orthorhombic NiAuRuAl in Pmmm, at a pressure of 9 GPa | PBEsol | unit-cell parameter a: 3.951 Å | unit-cell parameter b: 3.188 Å | cell length c: 4.092 Å | crystal density: 12.36 g/cm3 | mean nearest-neighbor separation: 2.538 Å | average Ni-site bond length (12 nearest neighbors): 2.659 Å
monoclinic Zr2TiNiSi4 in Pm, uniaxial strain ε = -1% along [010] | PET-OMat-S (machine-learned potential) | V/N: 15.6 A^3/atom
YSnGe in Cmcm | vdW-DF-cx | electronic density of states near the Fermi level (within about 0.2 eV): 0.468 states/eV per atom
cubic Mg3CTe in Pm-3m, -2.4% biaxial strain parallel to (001) | r2SCAN | strain-induced change in total energy: 10.03 meV atom⁻¹ | mean in-plane stress (negative in compression): -3.991 GPa
ZnSnN2 in R3m | PET-MAD-S 1.6 (machine-learned potential) | V/N: 13.6 A^3/atom
trigonal WTaRh3Al7 in P312 | PET-OMAD-S (machine-learned potential) | lowest Γ-point phonon frequency excluding acoustic modes (imaginary reported as negative): 76.90 cm^-1
trigonal GaAlAs2 in P3m1 | PBEsol | formation energy: -0.37 eV/atom
Cd3SeTe2 in Imm2, +2.25% biaxial strain in the (001) plane | PBEsol | directional harmonic mean hole mass ⟨1/m_h*⟩⁻¹: 0.114 m0 | strain-induced change in total energy: 3.726 meV atom⁻¹ | mean in-plane stress (negative in compression): 0.862 GPa
rhombohedral TiSiC2 in R3m, uniaxial strain ε = +1.6% along [11-20] | MACE-MPA-0 (machine-learned potential) | strain-induced change in total energy: 1.393 meV atom⁻¹ | uniaxial stress σ (positive in tension): 2.393 GPa
pyrite-type MgTe2, -1.5% biaxial strain parallel to (111) | PET-OMat-S+D3(BJ) (machine-learned potential) | V/N: 27.8 A^3/atom [experimental value: unstrained MgTe2 (Pa-3): volume 28.89 Å³/atom (diffraction)]
tetragonal In4PAs3 in I-42m | PBE | V/N: 28.8 A^3/atom
tetragonal ZrNbCN in P4/mmm | PET-OMAD-S (machine-learned potential) | VRH shear modulus G: 149.7 GPa | Hill-averaged Young's modulus: 376.2 GPa | elastic constant C11: 430.8 GPa | elastic constant C12: 210.9 GPa | elastic constant C13: 106.5 GPa | elastic constant C33: 608.8 GPa
rhombohedral HfSn3S8 in R-3m | PBE (remark: doubtful: it includes the strain energy of another functional's geometry) | formation energy: -0.63 eV/atom
hexagonal WMoO4 in P-6m2, at a pressure of 4 GPa | LDA | calculated band gap: 0.43 eV
Zr2SiGeO8 in Cm | r2SCAN | calculated E_g (direct): 4.291 eV
rhombohedral NaLiTaNbO6 in R3 | revPBE | V/N: 12.0 A^3/atom
monoclinic PtPdFe2 in C2/m | PBEsol | V/N: 13.4 A^3/atom
monoclinic KInH2O2 in Pm | PBE+D3(BJ) (remark: doubtful: it includes the strain energy of another functional's geometry) | formation energy: -1.12 eV/atom
Ag3Bi2SbSe6 in P-3m1 | SevenNet-l3i5 (machine-learned potential) | lowest Γ-point phonon frequency excluding acoustic modes (imaginary reported as negative): -42.26 cm^-1
trigonal Mg4CdSnO6 in P-3m1 | PET-OMat-S (machine-learned potential) | V/N: 11.3 A^3/atom
trigonal Zn4S3Te in P3m1 | HSE06 | calculated E_g (direct): 0.992 eV
monoclinic AgHgPS3 in Cc | PBEsol | V/N: 21.0 A^3/atom
monoclinic ZrW2Mo in P2/m | LDA | electronic density of states near the Fermi level (within about 0.2 eV): 0.771 states/eV per atom | mean Fermi velocity ⟨v_F⟩: 5.047 10⁵ m/s
NaH in Fm-3m, -2.25% biaxial strain in the (001) plane, other dimensions held | PBEsol (remark: without LO-TO splitting) | highest-frequency Γ mode without LO–TO splitting: 595 cm^-1 [experimental value: unstrained NaH (Fm-3m): highest zone-centre phonon 500.3 cm⁻¹ (powder, zone-centre TO phonon)]